Zn2AlO2N in Cmc21; DD-RSH-CAM with spin-orbit coupling; calculated bandgap: 4.13 eV
K2Zn3S4 in Ibam; hybrid DFT (HSE06); calculated bandgap: 3.86 eV; vs measured: K2Zn3S4 (P2/c): band gap = 3.7 eV (powder, diffuse reflectance)
Ba2CuS3 in Immm; DFT (r2SCAN); calculated bandgap: 0.00 eV
Ba6CaHf(BO3)6 in R-3; DFT (r2SCAN); calculated bandgap: 5.20 eV
Ba3La8BiF32 in P1; PBE0; calculated bandgap: 3.03 eV
Sr-hardystonite (strontium zinc silicate); hybrid DFT (HSE06); calculated bandgap: 5.87 eV
Mg15BeB144N16 in R3m; hybrid DFT (HSE06); calculated bandgap: 2.29 eV
PrLu31O32(O2)16 in Cm; hybrid DFT (HSE06) (remark: 4f levels left out); calculated bandgap: 5.85 eV
Gd2MgO4 in Pnma; hybrid DFT (HSE06); calculated bandgap: 4.59 eV
Ca7Sn16TaO32 in P1; r2SCANh; calculated bandgap: 1.51 eV
Ir11Zn6B5 in Pmm2; DFT (r2SCAN); calculated bandgap: 0.00 eV
CuAlTeS in Cc; hybrid DFT (HSE06); calculated bandgap: 2.50 eV
potassium bismuth tungstate in C2/c; hybrid DFT (HSE06); calculated bandgap: 4.02 eV
In2SbAs in P-4m2; hybrid DFT (HSE06); calculated bandgap: 0.12 eV; vs measured: InAs0.50Sb0.50 (alloy, zinc blende, F-43m): band gap = 0.11 eV (film, 5 K, magneto-infrared transmission)
Rb3Y(BO3)2 in Pnnm; an optimally tuned hybrid with spin-orbit coupling; calculated bandgap: 6.33 eV
LaMg4Ge2 in P4_2/mnm; DFT (r2SCAN); calculated bandgap: 0.00 eV
NaCuIn2Te4 in I-4; DD-r2SCANH with spin-orbit coupling; calculated bandgap: 1.19 eV
Y3AlO6 in Cmc2_1; hybrid DFT (HSE06); calculated bandgap: 6.08 eV
CsTmCdTe3 in Cmcm, start: r²SCAN; GW (G0W0@r2SCAN) (remark: 4f levels left out); calculated bandgap: 2.89 eV; vs measured: band gap = 2.01 eV (orthorhombic)
Sc17GaIr6O36 in P1; r2SCANh; calculated bandgap: 3.47 eV
Zn2TeS in I-42d, start: r²SCAN; GW (G0W0@r2SCAN); calculated bandgap: 2.88 eV; vs measured: ZnS0.5Te0.5 (alloy): band gap = 2.36 eV
CdAl2SnAs4 in I-42m; HSE06+D3; calculated bandgap: 1.65 eV
Ca2Sb2S5 in P2_1/c; DD-RSH-CAM with spin-orbit coupling; calculated bandgap: 2.32 eV
Cs2NaTbCl6 in Fm-3m; hybrid DFT (HSE06) (remark: 4f levels left out); calculated bandgap: 6.55 eV; vs measured: Cs2NaTbCl6 (Fm-3m): optical gap = 5.08 eV (nanostructure, UV-vis absorption)